First-principles data

formula, symmetry, system, method, remark, result, expt.
Zr4AlC3, P63/mmc, dilute N solute, r2SCAN, -, solution energy of N on the C site -3.47 eV; solution energy of N on the C site at saturation 0.15 eV; relaxation volume of N on the C site -2.5 Å³, -
A15 Nb3Ge, Pm-3n, dilute Ga solute, r2SCAN, -, solution energy of Ga on the Ge site -1.09 eV; solution energy of Ga on the Ge site at saturation 0.05 eV; relaxation volume of Ga on the Ge site 0.7 Å³, -
BeGeSb2, #122, (114) face, r2SCAN, -, γ_surf 0.8 J m⁻², -
CeCrF6, #225, -, r2SCAN+U, the magnetic order is undecided, largest atomic magnetic moment 2.41 μB; magnetization 0.00 T; FM stabilisation energy against the most favourable competing order -1 meV per magnetic atom, -
TiSnO4, Pmn21, -, "derived from HSE06, and from the study of doping limits (r2SCAN, against HSE06's band edges)", -, doping-limit window width 2.41 eV, -
La4Al6O15, C2/c, -, HSE06, -, calculated E_gap 6.1 eV, -
Tl2MnCl4, #139, -, HSE06, -, calculated E_gap 4.4 eV, -
Nb, #221, no spin, r2SCAN, -, calculated E_gap 0.0 eV, "Nb (phase not stated): band gap 0 eV (a metal, no gap)"
ilmenite CdTiO3, #148, (0001) face, r2SCAN+rVV10, -, ionization potential 5.9 eV, -
Te17Se12, #1, -, "HSE06 with spin-orbit coupling where it matters, at 300 K", -, HSE06 hole DOS mass 1.18 m_0, -
Re2FeSn, #216, -, r2SCAN, -, largest atomic magnetic moment 2.63 μB; magnetization 0.55 T; modulus of the electron spin polarization P(EF) 16 %; FM stabilisation energy against the most favourable competing order 7 meV per magnetic atom, -
2H-CuAlO2, -, -, r2SCAN, -, lowest antisite pair formation energy 5.27 eV, -
PrNi5Sn, #194, -, r2SCAN, -, mass density 8.98 g/cc; ΔE vs. competing phases 16 meV atom⁻¹; DOS(EF) 0.67 per eV per atom, -
TbBiSe3, #160, neutral selenium vacancy (V_Se), r2SCAN+D4, 4f moments left out, total magnetic moment change ΔM upon vacancy formation 0.00 μB, -
ZrSiS, #129, -, PBEsol, -, formation enthalpy -1.3 eV per atom, -
ScIrSb, #216, "(111) face, slab: large", r2SCAN, -, carbon adsorption energy calculated with the r²SCAN functional 2.83 eV; oxygen adsorption energy calculated with the r²SCAN functional -1.41 eV; r²SCAN adsorption energy difference ΔE_C* − ΔE_O* 4.238 eV, -
BiSc3Te2, #71, -, r2SCAN+rVV10, -, formation enthalpy -1.2 eV per atom, -
AgHg2GaTe4, #121, -, "the study of doping limits (r2SCAN+rVV10, against HSE06's band edges)", -, CBM energy minus n-type Fermi-level pinning energy -0.083 eV; p-type pinning energy relative to the VBM 0.17 eV, -
InSiS3, #162, -, r2SCAN, -, largest {hkl} Wulff area fraction 88 %; crystal elongation from the Wulff construction 1, -
Ca3PI3, #214, -, r2SCAN, -, atomic volume 34 Å3/atom, volume 33.35 Å³/atom (diffraction)
FeCo6Ga5, #65, -, r2SCAN, -, largest atomic magnetic moment 3.06 μB; magnetization 0.00 T; modulus of the electron spin polarization P(EF) 0.00 %; FM stabilisation energy against the most favourable competing order -15 meV per magnetic atom, -
Ti3Ru4Si, #166, -, r2SCAN, -, mass density 8.63 g/cc; ΔE vs. competing phases 13 meV atom⁻¹; cohesion energy 6.38 eV per atom; DOS(EF) 0.05 per eV per atom, -
Lu2Ru2O7, Fd-3m, (210) surface, r2SCAN, -, γ_surf 1.9 J m⁻², -
Ni5SbSe2, I4/mmm, -, r2SCAN+rVV10, -, bulk modulus B0 58 GPa, -